* PtTa2Se6 in C2/m, No. 12: r2SCAN+D3(BJ) volume per atom 22.1 A^3/atom
* CsTlCdTiO4 in I-4, No. 82: GGA-PBEsol volume per atom 18.6 A^3/atom
* CrMoRu6Al4 in Amm2: OFR2 volume per atom 13.4 A^3/atom
* HgMg4SeTe4 in Cm, No. 8: PET-OMat-S (machine-learned potential) volume per atom 33.4 A^3/atom
* ordered AgCl0.5Br0.5 in I-42d, No. 122: r²SCAN volume per atom 28.5 A^3/atom
* eta-AuSn4 in Ccce: r²SCAN volume per atom 25.5 A^3/atom; vs measured: AuSn4 (Aea2): volume = 24.84 Å³/atom (diffraction)
* ZnIn2SeS3 in Cm, No. 8: HSE volume per atom 25.1 A^3/atom
* Ti4Ge2SnPb in P2/m: HSE volume per atom 19.4 A^3/atom
* Mg8Ag2In in Imm2: r2SCAN+D3(BJ) volume per atom 20.6 A^3/atom
* Sc4Hf4Bi3As in I4mm: GGA-PBEsol volume per atom 22.3 A^3/atom
* ordered InP0.75As0.25 in R3m, No. 160: HSE volume per atom 26.4 A^3/atom
* Hf2CuGa in Fm-3m: r²SCAN volume per atom 17.3 A^3/atom
* Pt2PdTe3Se3 in P31m, No. 157: rVV10 volume per atom 23.8 A^3/atom
* ScSeCl in Pmmn, No. 59: r2SCAN+D3(BJ) volume per atom 24.6 A^3/atom
* BeCu2Br4 in I-42m, No. 121: PET-MAD-S 1.6 (machine-learned potential) volume per atom 23.8 A^3/atom
* Au4Pd3 in Immm: GGA-PBEsol volume per atom 15.9 A^3/atom
* Ni2CuAl4 in I4/mmm, No. 139: PET-OMat-S (machine-learned potential) volume per atom 13.6 A^3/atom
* TiNbMoCo in Imm2, No. 44: PET-OMat-S (machine-learned potential) volume per atom 15.3 A^3/atom
* ordered Zr0.5Ti0.5Si in Pmn21, No. 31: MACE-MPA-0 (machine-learned potential) volume per atom 16.2 A^3/atom
* V5Sn in Cmmm, No. 65: r²SCAN volume per atom 14.5 A^3/atom
* Hf8InGa3C4 in Imm2, No. 44: PET-OMat-S (machine-learned potential) volume per atom 16.8 A^3/atom
* Rb2AgPS4 in P-1, No. 2: PET-OMAD-S (machine-learned potential) volume per atom 26.6 A^3/atom
* TaNi2Au in Fmmm, No. 69: r²SCAN volume per atom 13.7 A^3/atom
* La4B2O4N in Cm, No. 8: SevenNet-l3i5 (machine-learned potential) volume per atom 14.6 A^3/atom